| Crystal | Symmetry | System | Functional | Remark | Result | observed |
|---|---|---|---|---|---|---|
| Y2Ni2Cu2ZnCd | Pm | 1 + 1 superlattice | r2SCAN meta-GGA | - | density of states within about 0.4 eV of the Fermi level 0.560 states/eV per atom | - |
| Co2 S2 Se1 Te1 | Pm | 1/1 SL | BEEF-vdW | doubtful: the cells may be in different spin or electronic states, so their differences needn't come from the stated change | formation energy -0.22 eV/atom | - |
| Mn | Im-3m | - | PBEsol+DMFT | - | calculated band gap 0.00 eV | Mn (phase not stated): band gap = 0 eV (a metal, no gap) |
| As1 Bi1 Rb2 Sn2 | P3m1 | - | vdW-DF | - | formation energy -0.43 eV/atom | - |
| Hf8 Mo1 V1 | P2/m | 1/1 SL | AM05 | doubtful: it includes the strain energy of another functional's geometry | formation energy 0.10 eV/atom | - |
| Cs2AuCuSe2 | C2/m | - | r2SCAN+D4 | - | volume 37.6 Å³/atom | - |
| As1 Ca2 P1 Sn2 | P4mm | - | r2SCAN meta-GGA | - | volume 26.4 Å³/atom | - |
| Sc3ZnN | Pm-3m | - | r2SCAN meta-GGA | - | volume 16.9 Å³/atom | - |
| TaNbB3 | C2/m | 2 + 2 superlattice | PET-OMat-S (machine-learned potential) | - | bulk modulus 276 GPa | - |
| powellite (calcium molybdate) | - | - | TPSSh | - | calculated band gap 4.37 eV | band gap = 4.5 eV (tetragonal scheelite, single crystal, optical absorption) |
| Ag2Pt | P-3m1 | - | EAM (force field) | - | volume 15.8 Å³/atom | - |
| MoP2 | Cmc21 | - | r2SCAN+D3(BJ) | - | formation energy -0.61 eV/atom | - |
| Ba1 Pb2 | P-3m1 | - | GGA-PBEsol | - | volume 36.5 Å³/atom | - |
| FeRuN4 | P21212 | 2 + 2 superlattice | HSE06 hybrid DFT | - | formation energy 0.45 eV/atom | - |
| Ag1 Al1 | P2_1/m | - | r2SCAN meta-GGA | - | formation energy -0.02 eV/atom | - |
| Co1 Cr4 Rh1 | Pmma | 2/2 SL | PBEsol+DMFT | - | calculated band gap 0.00 eV | - |
| PbSe2 | Pnnm | - | HSE06 hybrid DFT | - | volume 32.2 Å³/atom | - |
| B1 Zr2 | R-3m | - | MACE-MPA-0 (machine-learned potential) | - | volume 17.1 Å³/atom | - |
| BaCaHg2Ge2 | P-3m1 | 1 + 1 superlattice | r2SCAN meta-GGA | - | volume 27.0 Å³/atom | - |
| Co2 Fe1 Zn1 | Fm-3m | - | DFT-LDA | - | density of states within about 0.4 eV of the Fermi level 0.806 states/eV per atom; spin polarisation near the Fermi level -13.19 %; largest spin moment on one atom 2.530 μB; magnetocrystalline anisotropy (positive for an easy axis) 0.000 meV/atom; magnetocrystalline anisotropy per volume (positive for an easy axis) 0.000 MJ/m³; orbital moment of the most magnetic element 0.049 μB | - |
| Bi1 Li2 Sb1 Sr2 Te6 | Pm | 1/1 SL | PET-OMAD-S (machine-learned potential) | - | shear modulus (Hill average) 15.51 GPa; Young's modulus (Hill average) 39.81 GPa; highest zone-centre vibration of the computed cell 336.2 cm⁻¹; Poisson's ratio (Hill average) 0.283; longitudinal speed of sound in a polycrystal 3.012 km/s; transverse speed of sound in a polycrystal 1.657 km/s | - |
| At2 Pb1 | - | sheet, two monolayers stacked with a 180° twist, astatine above lead | r2SCAN+rVV10 | - | binding energy of the two layers 0.205 J/m² | - |
| Ce2Se2BrCl | P-4m2 | 1 + 1 superlattice | BEEF-vdW | - | magnetic moment 0.33 μB/atom | - |
| Ag1 Li1 Mg1 Y1 | I-4m2 | 3/3 SL | r2SCAN meta-GGA | - | formation energy -0.09 eV/atom | - |
| Ba2 Cu1 Pt1 Sb2 | P-6m2 | - | PET-MAD-S 1.6 (machine-learned potential) | - | volume 29.6 Å³/atom | - |
| As1 In1 Se1 Zn1 | R3m | - | GGA-PBEsol | doubtful: the gap is so narrow that the bands may be crossed or inverted | calculated band gap 0.06 eV | - |
| 3R-tantalum disulfide | R3m | - | SCAN | doubtful: it includes the strain energy of another functional's geometry | formation energy -1.14 eV/atom | TaS2 (phase not stated): formation enthalpy = -1.223 eV/atom (298.15 K) |
| O2 Pb1 Sn1 | Pmn2_1 | 2/2 SL | r2SCAN+rVV10 | - | volume 18.8 Å³/atom | - |
| Ga1 La1 Te2 | Pmn2_1 | - | MACE-MPA-0 (machine-learned potential) | - | volume 30.0 Å³/atom | - |
| Mg1 O6 Si2 Sn1 | - | sheet | r2SCAN meta-GGA | doubtful: it includes the strain energy of another functional's geometry | formation energy -2.54 eV/atom | - |
| In2 Mg4 Pt3 Rh3 | P4/mmm | 1/1 SL | HSE06 hybrid DFT | - | calculated band gap 0.00 eV | - |
| Nb1 S4 Ta1 | R3m | 2/2 SL | rVV10 | - | formation energy -1.15 eV/atom | - |